Computed values

Task: estimate the PBEsol result for the (100) surface of YCo2Si2 in I4/mmm (5.7 Å film).
Answer: density of states within about 0.2 eV of the Fermi level 0.897 states/eV per atom

Q: What does HSE06 give for the (10-10) surface of Nb4V2Mo3 in P-3m1 (3.9 Å film)?
A: The calculated band gap is 0.00 eV.

Q: What does LDA give for the (100) surface of BaAg2Al2 in I4/mmm (4.4 Å film)?
A: The density of states within about 0.2 eV of the Fermi level is 0.605 states/eV per atom.

Q: What does r2SCAN give for the (100) surface of NbVN2 in #44 (5.7 Å film) (remark: doubtful)?
A: The net moment is 0.25 μB/atom.

Task: estimate the HSE06 result for the (10-10) surface of PdNiCu2 in #166 (5.2 Å film).
Answer: density of states within about 0.2 eV of the Fermi level 0.286 states/eV per atom, spin polarisation near the Fermi level -10.45 % and largest spin moment on one atom 0.996 μB

Q: What does vdW-DF2 give for the (100) surface of CdHg2SSe2 in #36 (19.2 Å film)?
A: The electron affinity is 5.46 eV.

Task: estimate the r2SCAN result for a neutral Lu vacancy (site 1 of 4) in Ca3Lu4O9 in R3 (32-atom cell).
Answer: mean outward shift of the defect site's first shell of neighbours 0.157 Å and largest shift of a host atom 1.516 Å

Q: What does r2SCAN give for B1 AlN?
A: The lattice constant a is 4.038 Å.
Experimentally, it has a = 4.045 Å (powder).

Task: estimate the HISS result for the (001) surface of ZrS2 in Fd-3m (12.9 Å film).
Answer: calculated smallest direct gap 1.745 eV

Q: What does HSE06 give for GeScGaTe4 in #82?
A: The mean electron mass is 0.63 m_e.

Q: What does r2SCAN give for a neutral Sb-on-Ga antisite (site 5 of 5) in Ga5Al3As2Sb6 in #6 (32-atom cell)?
A: The mean outward shift of the defect site's first shell of neighbours is 0.220 Å and the largest shift of a host atom is 0.297 Å.

Q: What does optB88-vdW give for Ca4AsP7 in #8?
A: The volume is 20.9 Å³/atom.

Task: estimate the N12 result for Pd3PtCu4 in #229 (remark: doubtful: it includes the strain energy of another functional's geometry).
Answer: energy of mixing from PdCu and PtCu in the Pm-3m structure -7.113 meV/atom

Q: What does r2SCAN give for the (001) surface of Ti3VC3 in #63 (4.3 Å film)?
A: The work function is 4.01 eV.

Q: What does HISS give for the (11-20) surface of CsRhSe2 in P-3m1 (11.6 Å film)?
A: The calculated smallest direct gap is 1.597 eV.

Task: estimate the HSE06 result for a (11-20)-oriented film of Y2CuAs2 (about 8 Å thick (on the ordered crystal's own axes)) (remark: doubtful: this k-mesh is coarse for a metal).
Answer: work function 3.52 eV

Task: estimate the MGGAC result for W4AlSe8 in F-43m.
Answer: density of states within about 0.4 eV of the Fermi level 0.570 states/eV per atom

Q: What does WC give for the (001) surface of PdNi in C2/m (13.0 Å film)?
A: The net moment is 0.54 μB/atom.

Task: estimate the r2SCAN+D3(BJ) result for a sheet of HfZrS2Se2 in P21/m (2 layers) (remark: doubtful: the k-points may have missed a band edge, or a crossing of bands).
Answer: electron affinity 5.16 eV

Q: What does SCAN+rVV10 give for an ultrathin sheet of WMoS3Se in #12 (1 layer) (remark: doubtful)?
A: The hole mass (harmonic mean over directions) is 0.467 m_e.

Q: What does BEEF-vdW give for Li6AgPdGa4Al6 in P-62m?
A: The volume is 16.1 Å³/atom.

Q: What does r2SCAN give for KCdFBrCl in #6?
A: The energy of formation is -1.98 eV/atom.

Task: estimate the HSE06 result for Pb replacing Sb in La5Ir2Sb in #69 (1 in 4).
Answer: density of states within about 0.4 eV of the Fermi level 0.739 states/eV per atom

Q: What does PBEsol give for Cd substituting for Fe in Bi2FeAlO6 in R-3 (1 in 4) (remark: not the ground state)?
A: The substitution energy is 0.78 eV.

Task: estimate the vdW-DF-cx result for a neutral missing Cu atom in CuAsO4 in #15 (36-atom cell).
Answer: net spin moment of the cell 3 μB and largest spin moment on one atom 0.638 μB

Q: What does PBEsol give for La3Cu3Bi4 in I-43d?
A: The calculated widest gap near the Fermi level is 0.284 eV and the calculated gap between filled and empty levels is 0.284 eV.

Q: What does HSE06 give for Zr3MoN6 in Cmc21?
A: The volume is 12.3 Å³/atom.

Task: estimate the r2SCAN result for a neutral Sb-on-In antisite (site 4 of 4) in In4Ga3As6Sb in #160 (42-atom cell, from the pure elements).
Answer: defect formation energy 2.18 eV

Q: What does PBEsol give for a neutral missing Fe atom in ferropseudobrookite (FeTi2O5) (48-atom cell)?
A: The calculated widest gap near the Fermi level is 0.846 eV and the calculated gap between filled and empty levels is 0.000 eV.

Q: What does r2SCAN give for Br replacing Te (3-fold site) in Sb4Te3 in #166 (1 in 12)?
A: The lattice constant a is 4.338 Å, the lattice constant c is 42.82 Å, the mean distance from the doped site to its 3 nearest neighbours is 3.095 Å and the change in volume per atom is -0.350 %.

Task: estimate the MACE-MPA-0 (machine-learned potential) result for Ti3WSi4 in #47.
Answer: volume 14.6 Å³/atom

Q: What does HSE06 give for neutral O at an interstitial site in CrAs2 in #34 (36-atom cell, As-rich) (remark: doubtful: it includes the strain energy of another functional's geometry)?
A: The defect formation energy is -0.32 eV.